Simulation summary

r2SCAN gives Ru self-diffusion along the coincidence interface of Ru(0001) with β-Si3N4(0001) (25:3 lattice match, 30° rotation, strains of 2.6% and 2.6% in Si3N4) (remark: this method missed its lab check; an idealized interface) an activation energy Q for diffusion parallel to [2-1-10], incl. any defect formation of 2.99 eV, an activation energy Q for diffusion parallel to [01-10], incl. any defect formation of 2.99 eV and an activation energy in the easiest direction minus the bulk value of -2.28 eV. PBEsol predicts that Heusler LuPd2In (Fm-3m) has a lattice parameter a of 6.615 Å. When it is measured, a = 6.635 Å (powder X-ray diffraction).